DFT results

| Crystal | Symmetry | Case | Method | Remark | Result | measured |
|---|---|---|---|---|---|---|
| SrCr2As2 | I4/mmm | +3.6% uniaxial strain along [001], other dimensions held | PBE | - | average DOS within approximately ±0.2 eV of the Fermi level 0.680 states/eV per atom; largest on-site spin moment 2.548 μB; strain energy 6.373 meV atom⁻¹; σ (uniaxial, tension positive) 2.867 GPa | unstrained SrCr2As2 (I4/mmm): ordered moment = 1.9 μB (polycrystal, for Cr, 12 K, neutron powder diffraction) |
| ordered W0.5Mo0.5N | Pmm2 | +1.5% uniaxial strain along [100], other dimensions held | LAK | - | average DOS within approximately ±0.2 eV of the Fermi level 0.527 states/eV per atom; mean magnitude of the group velocity on the Fermi surface 5.442 10⁵ m/s | - |
| AlNbAs2Cl2 | P2/m | - | r²SCAN+rVV10 | doubtful: the k-mesh, or the interpolation on it, may be too coarse | average DOS within approximately ±0.2 eV of the Fermi level 0.435 states/eV per atom | - |
| SbVN2Cl2 | - | 2D sheet | LDA | - | average DOS within approximately ±0.2 eV of the Fermi level 0.371 states/eV per atom | - |
| fcc Pt | - | - | PBE | - | average DOS within approximately ±0.2 eV of the Fermi level 1.872 states/eV per atom; mean magnitude of the group velocity on the Fermi surface 4.127 10⁵ m/s; G_H 55.48 GPa; aggregate Young's modulus Y (VRH) 155.0 GPa; elastic constant C11 309.5 GPa; elastic constant C12 219.8 GPa | shear modulus = 63.12 GPa (298 K), Young's modulus = 170 GPa (polycrystal, wire), C11 = 347 GPa (fcc), C12 = 251 GPa (cubic, single crystal, 298 K) |
| SnSi2 | P6/mmm | at 3 GPa | revPBE | - | average DOS within approximately ±0.2 eV of the Fermi level 0.515 states/eV per atom; mean magnitude of the group velocity on the Fermi surface 12.04 10⁵ m/s | - |
| Nb3ZrC2 | Cm | - | PBE | - | average DOS within approximately ±0.2 eV of the Fermi level 0.687 states/eV per atom | - |
| Hf2NbO6 | P-3m1 | - | PW91 | - | average DOS within approximately ±0.2 eV of the Fermi level 0.696 states/eV per atom | - |
| ScBN2 | P-3m1 | on the lattice of AlBN2 | r²SCAN+rVV10 | doubtful | average DOS within approximately ±0.2 eV of the Fermi level 0.488 states/eV per atom | - |
| Sr2IrNiO6 | I4/m | - | LDA | doubtful | average DOS within approximately ±0.2 eV of the Fermi level 1.174 states/eV per atom; spin polarization around the Fermi energy 5.53 % | - |
| HfVW | Imma | - | PBE | - | average DOS within approximately ±0.2 eV of the Fermi level 1.242 states/eV per atom | - |
| SrPbRu2O6 | I-42m | - | PBE | - | average DOS within approximately ±0.2 eV of the Fermi level 0.495 states/eV per atom; spin polarization around the Fermi energy -33.23 %; largest on-site spin moment 1.236 μB | - |
| TiIrCo2 | P4/mmm | +0.5% biaxial strain in the (110) plane | rSCAN | - | average DOS within approximately ±0.2 eV of the Fermi level 0.975 states/eV per atom; mean magnitude of the group velocity on the Fermi surface 3.171 10⁵ m/s | - |
| B2 RuTi | - | - | LDA | - | average DOS within approximately ±0.2 eV of the Fermi level 0.262 states/eV per atom; mean magnitude of the group velocity on the Fermi surface 7.493 10⁵ m/s | - |
| ilmenite TiFeO3 | R-3 | +3% biaxial strain in the (0001) plane | PBE | - | average DOS within approximately ±0.2 eV of the Fermi level 0.386 states/eV per atom; spin polarization around the Fermi energy -100 %; largest on-site spin moment 3.549 μB; strain energy 17.98 meV atom⁻¹; mean in-plane normal stress in the tension-positive convention 9.347 GPa | unstrained TiFeO3 (ilmenite, R-3): ordered moment = 4 μB (for Fe) |
| CuAg2Sn | Fm-3m | - | MS2 | - | average DOS within approximately ±0.2 eV of the Fermi level 0.214 states/eV per atom; mean magnitude of the group velocity on the Fermi surface 12.27 10⁵ m/s | - |
| Zr2HfC3 | I4/mmm | on the lattice of Zr2TaC3 | PBE | - | average DOS within approximately ±0.2 eV of the Fermi level 0.138 states/eV per atom; ħω_p (directional average) 3.040 eV; free-carrier plasma energy in the ab plane 3.009 eV; Drude ħω_p (c-axis component) 3.100 eV; orientation-averaged ρλ product 33.00 10⁻¹⁶ Ω m²; basal-plane ρλ 33.66 10⁻¹⁶ Ω m² | - |
| ZnSnBi2 | R3m | - | r²SCAN | - | average DOS within approximately ±0.2 eV of the Fermi level 0.145 states/eV per atom | - |
| Au2In | P6_3/mmc | - | PBE | - | average DOS within approximately ±0.2 eV of the Fermi level 0.277 states/eV per atom | - |
| ordered Sr0.5Ca0.5RuO3 | I-42m | - | PBE | - | average DOS within approximately ±0.2 eV of the Fermi level 0.456 states/eV per atom; spin polarization around the Fermi energy -45.05 %; largest on-site spin moment 1.337 μB | - |
| Ti2Ni | I4/mcm | - | PBEsol | - | average DOS within approximately ±0.2 eV of the Fermi level 1.505 states/eV per atom | - |
| rocksalt VC | - | - | r²SCAN | - | average DOS within approximately ±0.2 eV of the Fermi level 0.548 states/eV per atom; mean magnitude of the group velocity on the Fermi surface 4.824 10⁵ m/s; G_H 232.5 GPa; aggregate Young's modulus Y (VRH) 562.2 GPa; elastic constant C11 670.0 GPa; elastic constant C12 147.7 GPa | shear modulus = 157 GPa (298 K), Young's modulus = 430 GPa (cubic) |
| Ag4SbAs | P4mm | +3% uniaxial strain along [100] | PBE | - | average DOS within approximately ±0.2 eV of the Fermi level 0.416 states/eV per atom; strain energy 1.867 meV atom⁻¹; σ (uniaxial, tension positive) 1.245 GPa | - |
| CoNi3Ge2Si2 | Pm | on the lattice of CoPt3Ge2Si2 | r²SCAN | - | average DOS within approximately ±0.2 eV of the Fermi level 0.387 states/eV per atom | - |
| Ta2W2CN3 | Imm2 | - | r²SCAN | - | average DOS within approximately ±0.2 eV of the Fermi level 0.247 states/eV per atom | - |
| L10 AgAu | - | +1% uniaxial strain along [100] | PBEsol | - | average DOS within approximately ±0.2 eV of the Fermi level 0.279 states/eV per atom; mean magnitude of the group velocity on the Fermi surface 12.40 10⁵ m/s; strain energy 0.287 meV atom⁻¹; σ (uniaxial, tension positive) 0.653 GPa | - |
| HfTe2 | P-3m1 | -4.5% uniaxial strain along [1-100] | LDA | - | average DOS within approximately ±0.2 eV of the Fermi level 0.339 states/eV per atom; mean magnitude of the group velocity on the Fermi surface 5.853 10⁵ m/s; strain energy 14.58 meV atom⁻¹; σ (uniaxial, tension positive) -3.653 GPa | - |
| MgZn5Sb4 | P-42m | at 4.5 GPa | PBE | doubtful | average DOS within approximately ±0.2 eV of the Fermi level 0.170 states/eV per atom | - |
| fluorite HfH2 | Fm-3m | - | PBE | - | average DOS within approximately ±0.2 eV of the Fermi level 0.413 states/eV per atom; mean magnitude of the group velocity on the Fermi surface 2.796 10⁵ m/s | - |
| WTiS3Se | - | sheet | GFN1-xTB (tight binding) | - | average DOS within approximately ±0.2 eV of the Fermi level 0.485 states/eV per atom | - |
| BeGeAs2 | R3m | - | PBE | - | average DOS within approximately ±0.2 eV of the Fermi level 0.058 states/eV per atom | - |
| ZnGePAs | P3m1 | - | PBE+D3 | - | average DOS within approximately ±0.2 eV of the Fermi level 0.099 states/eV per atom | - |